r2SCAN meta-GGA run on NaMn4As3 [P4/mmm, no. 123] finished: volume per atom = 21 A^3/atom
r2SCAN meta-GGA run on Cs4CuO4 [P-42_1c, no. 114] finished: volume per atom = 26 A^3/atom
r2SCAN+rVV10 run on KF (potassium fluoride) [Cmmm, no. 65], spin-paired calculation finished: volume per atom = 20 A^3/atom; vs experiment: KF (Fm-3m): volume 19.11 Å³/atom (diffraction)
r2SCAN meta-GGA run on Ba2FeMoO6 (barium ferromolybdate) [I4/mmm, no. 139] finished: net magnetization = 0.0 Bohr magnetons per atom; vs experiment: Ba2FeMoO6 (double perovskite, Fm-3m): saturation moment per atom 0.3 μB (polycrystal, high-field value, low temperature, SQUID magnetometry)
DFT (PBEsol) run on Ta2Ru [P4_2/mnm, no. 136] finished: volume per atom = 16 A^3/atom
r2SCAN+U run on Ba2CrPuO6 [Fm-3m, no. 225] finished: formation enthalpy = -3.1 eV/atom
r2SCAN+rVV10 run on NbXeBr5 [P-1, no. 2] finished: density ρ = 4.27 g/cm^3, energy above the lowest-energy combination of other phases = 9 meV per atom, cohesion energy = 2.91 eV/atom
r2SCAN meta-GGA run on NaClO4 (sodium perchlorate) [I4_1/a, no. 88], spin-paired calculation finished: volume per atom = 12 A^3/atom; vs experiment: NaClO4 (Cmcm): volume 13.58 Å³/atom (diffraction)